Simulation summary

optB88-vdW//rev-vdW-DF2 run on reaction Ta(N(CH3)2)* → Ta(CH3NCH2)* + H* on N-terminated ε-TaN(10-11) (remark: the same calculation in rev-vdW-DF2 missed its lab check; the barrier may be too low, as DFT didn't follow the whole path) finished: intrinsic activation energy of the surface step, from the adsorbed reactant = 0.56 eV
optB88-vdW//rev-vdW-DF2 run on tetragonal zirconium trialuminide finished: ΔEf = -0.50 eV/atom; vs expt.: formation enthalpy -206.4 kJ/mol (D023 tetragonal (tI16), 298 K, solution calorimetry in liquid Al)
ωB97M-V with measured sublimation enthalpies and rev-vdW-DF2's formation energy of the solid run on reaction Ru(Me-amd)2(CO)2(g) + 6 Al(CH3)3(g) → RuAl6(s) + 2 CH3CHNCH3(g) + CH2NH(g) + HCN(g) + 2 CO(g) + 18 CH3(g), Me-amd: N,N'-dimethylacetamidinate (remark: this method missed its lab check) finished: ΔHr at 298 K = 32.78 eV
r2SCAN ΔSCF on r2SCAN+rVV10 geometries run on pristine copper (111) substrate, Cl atom (in ClH2Si; bonded to Si) of reacted SiH3Cl (split into ClH2Si (on Cu) and H (on Cu)), surface coverage 1.14 nm⁻² (remark: its lab check passed, but had no case like this; other products may be lower) finished: Cl 2p3/2 binding energy (referenced to the Fermi level, calibrated to one measured line) = 198.89 eV
rev-vdW-DF2//r2SCAN+rVV10 run on Cl-covered Si₀.₇₅Ge₀.₂₅(001)-2×1, coherently strained to Si (−1.0% in-plane strain), reaction GeH4(g) + Cl* → H* + GeH3Cl(g) (exchange with a surface group; the two bonds swap partners) at a surface Si atom, 2.36 nm² surface cell (remark: not checked against measurements; one random arrangement of the alloy) finished: adsorption energy before reaction (negative if bound) = -0.11 eV, energy of the separated products relative to the separated reactants = 0.24 eV, reaction energy from separated reactants to adsorbed products, before desorption = 0.23 eV, desorption energy E_des (gaseous product) = 0.01 eV
RPBE//rev-vdW-DF2 run on *Al(C₂H₅)₂ + *RuCl₄ → *Al(C₂H₅)₂Cl + *RuCl₃ on Al-terminated RuAl(100) (remark: this method puts whole depositions too far uphill; a bond is so stretched that an adsorbate may be little more than its pieces) finished: reaction energy with each species adsorbed separately = -0.79 eV
ωB97X-D3(BJ) run on gaseous SnHBr3, name: tribromohydridotin finished: zero-point vibrational energy = 0.265 eV, lowest harmonic wavenumber ν̃_min = 72 cm-1, largest harmonic wavenumber = 2039 cm-1
ωB97M-V//r2SCAN+rVV10 run on HCOOH adsorbed on bare α-MoO3(010), coverage 0.77 per nm², intact finished: binding energy to the surface (negative if bound) = -0.46 eV
rev-vdW-DF2 run on reaction Al(C2H5)2(dmap)* → Al(C2H5)2* + dmap* on Al/Ni-terminated NiAl(110), dmap: 1-dimethylamino-2-propoxide (remark: this method missed its lab check) finished: intrinsic activation energy of the surface step, from the adsorbed reactant = 0.81 eV, ETS − E(gas-phase reactant) = -0.90 eV
r2SCAN+rVV10 run on free-standing (101) slab of polar orthorhombic (Pca21) ZrO₂ with 8 cation layers, c as the polar axis, biaxial strain of -1.5%, no adsorbates, positive and negative faces defined by the unrelaxed slab's polarization (remark: not checked against measurements; the film left that phase as it relaxed, and what it became depends on the search; the k-mesh can miss a band edge) finished: ionisation potential at the positive polar surface = 6.16 eV, ionisation energy at the polarisation's negative face = 6.15 eV, χ (P⁺ surface) = 2.36 eV, E_vac − E_CBM at the negative polar face = 2.35 eV, theoretical band gap (counting any surface states) = 3.80 eV
transition-state theory on rev-vdW-DF2//r2SCAN+rVV10 run on clean (110) surface of tungsten, reaction AlCl3 → AlCl2* + Cl* at a full inhibitor layer of (dimethylamino)trimethylsilane (bound by SiMe3(NMe2) → SiC5H14N* + ½ H2; 2.0 per nm²), less one molecule per cell,, cell footprint 1.48 nm², gas pressure set to 10 Pa (remark: not checked against measurements; with estimated vibrations) finished: activation energy for reaction out of the adsorbed state from the Arrhenius equation at 250 °C = 0.12 eV, log10 of the surface reaction rate constant relative to the adsorbed state, k in s⁻¹, T = 250 °C = 11.9, log10(k_rev/s⁻¹) at 250 °C = 12.2, log10 of the forward turnover frequency in s⁻¹ at 250 °C, neglecting the reverse reaction = 4.3
HISS run on beta-trisilicon tetranitride, As replacing N, at the N site with 3 Si neighbors (average distance 1.73 Å), spin moment 0 μB in the +2 charge state and 1 μB in the +1 charge state (remark: one charge is never the lowest (negative U)) finished: mass-weighted atomic displacement between the relaxed +2 and +1 charge states = 4.43 amu^½ Å, largest shift in atomic position between the relaxed +2 and +1 charge states = 0.46 angstrom
DFT (PBEsol) run on P42/nmc-phase Hf₀.₅Zr₀.₅O₂ with 12.5% Al and 6.25% Ce cation substitution, compensated by vacancies on 3.12% of the O sites, fully relaxed Hf₁₃Zr₁₃Al₄Ce₂O₆₂ supercell, one special quasi-random structure (remark: not checked against measurements; the tetragonal cell is distorted, and is tetragonal only on average) finished: average ion-clamped dielectric constant ε∞ = 5.21
ωB97M(2)//ωB97M-V run on the gas-phase reaction Ir(iPr-amd)(chd) + NH3 → Ir(NH2)(chd) + HiPr-amd, chd: 1,3-cyclohexadiene, iPr-amd: N,N'-diisopropylacetamidinato (remark: not checked against measurements; the saddle lies below the separated products; the barrier from the reactants' complex may be much higher) finished: enthalpy of activation at 298 K (one step, relative to separated reactants) = 28.8 kJ/mol
r2SCAN meta-GGA run on zinc-blende aluminum monophosphide in F4̄3m, interstitial C atom (remark: the spin is unsure; a lower state may be missing) finished: number of unpaired electrons per defect of charge +2 = 0.0, number of unpaired electrons per defect of charge +1 = 1, number of unpaired electrons per defect of charge 0 = 2, number of unpaired electrons per defect of charge -1 = 1, number of unpaired electrons per defect of charge -2 = 0.0, μ_C in the PAW sphere at defect charge state q = +1 = 0.35 Bohr magnetons
HSE06 on r2SCAN geometries run on zinc monosulfide in F4̄3m, glide on (001) with slip vector 1/2[110], interplanar spacing 1.35 Å at the slip plane (remark: not checked against measurements) finished: γus (normal relaxation only) = 1946 mJ/m²